Ru-Co compound RuCo3 (Pm-3m) by GGA-PBE → Debye characteristic temperature from elastic data 506.0 K
W2GeSi (P-6m2) by r2SCAN meta-GGA → Debye characteristic temperature from elastic data 406.5 K
InGa3O6 (Cm) by GGA-PBEsol → Debye characteristic temperature from elastic data 426.8 K
palladium selenide PdSe (P42/mmc) by r2SCAN meta-GGA → Debye characteristic temperature from elastic data 169.1 K
sodium bismuth zirconium oxide NaBiZr2O6 (R3) by GGA-PBEsol → Debye characteristic temperature from elastic data 436.2 K
stannite-type Ag2ZnSnS4 by SevenNet-0 (machine-learned potential) → Debye characteristic temperature from elastic data 199.5 K
ordered KBeAs0.5Sb0.5 (P-6m2) by GGA-PBEsol → Debye characteristic temperature from elastic data 324.9 K
ordered AlP0.75Sb0.25 (Amm2) by GFN1-xTB (tight binding) → Debye characteristic temperature from elastic data 384.1 K
In5GaP2As4 (Cm) by PET-OMAD-S+D3(BJ) (machine-learned potential) → Debye characteristic temperature from elastic data 254.3 K
ordered Cd0.5Hg0.25Zn0.25S (P3m1) by GGA-PBE → Debye characteristic temperature from elastic data 216.9 K
ordered YSc0.5Al0.5N2 (P2/m) by GGA-PBEsol → Debye characteristic temperature from elastic data 680.9 K
LiCuIn2S4 (I-4) by GGA-PBE → Debye characteristic temperature from elastic data 272.3 K
calcium gallium selenide CaGa2Se4 (I-4) by GGA-PBE → Debye characteristic temperature from elastic data 172.0 K
AlB2-type YB2 (P6/mmm) by r2SCAN meta-GGA → Debye characteristic temperature from elastic data 794.4 K
cesium thallium bromide CsTlBr2 (P-3m1) by GGA-PBEsol → Debye characteristic temperature from elastic data 104.0 K
magnesium manganese sulfide MgMnS2 (P-4m2) by SevenNet-0+D3(BJ) (machine-learned potential) → Debye characteristic temperature from elastic data 300.0 K
lead aluminum niobium oxide Pb2AlNbO6 (P4/mmm) by DFT-LDA → Debye characteristic temperature from elastic data 516.0 K
Ni by DFT-LDA → Debye characteristic temperature from elastic data 534.6 K; vs expt.: Debye temperature = 450 K (face-centered cubic, calorimetric, low-temperature specific heat)
Mg2TiSiO6 (R3) by GGA-PBE → Debye characteristic temperature from elastic data 785.7 K
LuIn2Ge (P4/mmm) by GGA-PBEsol → Debye characteristic temperature from elastic data 217.8 K
Cd2ZnSeTe2 (P3m1) by GGA-PBEsol → Debye characteristic temperature from elastic data 185.1 K
ZrSiC2 (P63mc) by GGA-PBE → Debye characteristic temperature from elastic data 461.7 K
ordered Mg0.5Cd0.5Te0.25Se0.75 (R3m) by GGA-PBEsol → Debye characteristic temperature from elastic data 193.1 K
CSi7 (P-4m2) by GGA-PBEsol → Debye characteristic temperature from elastic data 654.1 K